* Ba3InO (#221), +3% (001) biaxial strain, out-of-plane dimension fixed: PBEsol (remark: doubtful) E(ε) − E(0) 13.23 meV atom⁻¹
* rutile ruthenium dioxide, shear strain of +1.8% between the [110] and [001] directions: HSE06 calculated bandgap 0.00 eV [measured: unstrained RuO2 (rutile, P42/mnm): band gap = 0 eV (metallic, no gap)]
* WSi2C3 (#156): PBEsol lowest optical phonon frequency at Γ (imaginary shown as negative) 108.3 cm-1
* Na2AgAuF4 (#6): LDA (remark: doubtful: it includes the strain energy of another functional's geometry) energy of mixing ΔE_mix (reference states: NaAgF2 and NaAuF2, both in space group P21/m) 15.02 meV atom⁻¹
* Ba2CoO3 (#71): HISS (remark: doubtful) calculated bandgap 3.02 eV
* ScGaAlN3 (#107): PET-OMat-S (machine-learned potential) compression modulus 210 GPa
* ZrPtZn (#189): HSE06 lowest optical phonon frequency at Γ (imaginary shown as negative) 94.67 cm-1
* YNi2Zn (#194): PBEsol (remark: without LO-TO splitting) ω_max(Γ) 259 cm-1
* HgGaAlTe2SSe (#1): PBEsol cell volume per atom 27.6 Å3/atom
* Sc2CSe (#194): mBEEF ΔEf -1.31 eV/atom
* GeBi4Te7 (#164), -2.4% axial strain in the [11-20] direction: DD-r2SCANH calculated minimum direct band gap 0.856 eV [measured: unstrained GeBi4Te7 (P-3m1): band gap = 0.21 eV (powder, temperature dependence of resistivity in the intrinsic region)]
* SnZnSeTe (#6): r²SCAN ΔEf -0.38 eV/atom
* Ba4AgZn (#123): HSE06 density of states N(E) averaged over approximately EF ± 0.2 eV 1.014 states/eV per atom, shear modulus (VRH average) 9.82 GPa, polycrystalline Young's modulus (Hill) 24.11 GPa, elastic constant C11 33.96 GPa, elastic constant C12 5.33 GPa, elastic constant C13 6.74 GPa
* Mg2Zn2S3Te (#38), under 1 GPa: PET-OMat-S (machine-learned potential) (remark: without LO-TO splitting) ω_max(Γ) 379 cm-1
* HfTi5Mo2Ga4 (#12): BLYP density of states N(E) averaged over approximately EF ± 0.4 eV 0.638 states/eV per atom
* LaAgCdP2 (#156): LDA CBM effective mass 0.32 m_e